Computed values

We ran DFT (PBEsol) on wurtzite GaN in P63mc (-3% (0001) biaxial strain) (remark: doubtful) and found that its average of the two in-plane principal stresses (tension taken as positive) is -14.22 GPa. When wurtzite ZnSe in P63mc is calculated with PET-OMat-S (machine-learned potential), the volume per atom is 23.6 Å^3/atom. Experimentally, it has a volume of 22.39 Å³/atom (diffraction). We ran DFT (PBEsol) on cubic Ag-Mg-Pd-Sn compound AgMgPdSn in F-43m (remark: without LO-TO splitting) and found that its ω_max(Γ) is 223 1/cm. When tetragonal vanadium zirconium titanium nitride (VZrTiN3) in I4mm is calculated with SevenNet-0 (machine-learned potential), the bulk modulus B_0 is 252 GPa.